DFT results

At the LDA level, FePd7 (space group Fm-3m) (+1.5% (110) biaxial strain) shows a total magnetic moment per atom of 0.6 μB per atom.

According to PBEsol, GaVSe4 (space group P2_12_12) has a total magnetic moment per atom of 0.1 μB per atom.

At the rVV10 level, Fe6Co2PdNi (space group P4mm) shows a total magnetic moment per atom of 2.0 μB per atom.

According to PBEsol, PuSb (plutonium monoantimonide) (space group Fm-3m) (+0.75% (001) biaxial strain) has a total magnetic moment per atom of 2.5 μB per atom. Experiment gives unstrained PuSb (Fm-3m) a saturation moment per atom of 0.335 μB (magnetization along the easy [100] axis).

At the r2SCAN level, Ta5Fe (space group Cmmm) (AFM, alternating (001) planes) shows a total magnetic moment per atom of 0.0 μB per atom.

According to LDA, Na2ScCrSe4 (space group P2/m) (magnetic configuration: parallel) has a total magnetic moment per atom of 0.4 μB per atom.

According to HSE06, wolframite-type nickel molybdate (at p = 5 GPa) has a total magnetic moment per atom of 0.3 μB per atom.

At the LDA level, Na2IrF6 (sodium hexafluoroiridate(IV)) (space group P-31m) (at p = 15 GPa) (remark: doubtful: it relaxed to a cell whose proportions differ from the given one's by over 8%) shows a total magnetic moment per atom of 0.1 μB per atom.